formula, symmetry, system, theory, remark, result, measured
CuBSeS, "Cc, monoclinic", -, AFQMC on the volume (with the RPA's size correction), -, bulk modulus by AFQMC 118.8 GPa; volume by AFQMC 15.31 Å³ per atom; correction by AFQMC to the volume -0.7 %, -
YNiSb, "F-43m, cubic", -, r2SCAN meta-GGA, -, volume 21.1 Å³ per atom, volume 20.96 Å³/atom (diffraction)
Sc2Zr, "C2/m, monoclinic", -, r2SCAN meta-GGA, the magnetic order is undecided, net magnetic moment 0.20 μB per atom, -
cubic SrTiO3, Pm-3m, -, HSE06 hybrid DFT, -, computed least direct gap 3.71 eV, "smallest direct gap 3.75 eV (perovskite, ellipsometry)"
NiPdSn2, "P-3m1, trigonal", -, "PBEsol+DMFT at 600 K with a fixed double counting, paramagnetic", -, "paramagnet's gap by DMFT 0.0 eV; mass enhancement by DMFT 1.13; electronic heat capacity coefficient γ by DMFT, per formula unit 5.6 mJ/(mol K²); largest instantaneous local moment along one axis by DMFT 0.97 μB; paramagnet's largest lasting local moment along one axis by DMFT 0.07 μB", -
Co2Ge (dicobalt germanide), "Pnma, orthorhombic", (210) surface, r2SCAN meta-GGA, -, work function 4.72 eV, -
Ti3GeC, "Cmcm, orthorhombic", -, r2SCAN meta-GGA, -, formation energy -0.86 eV per atom, -
high-temperature hexagonal barium aluminum oxide, -, -, "diffusion Monte Carlo on cohesion (with LDA's fixed nodes, against r2SCAN)", -, correction by diffusion Monte Carlo to the cohesive energy -0.01 eV per atom, -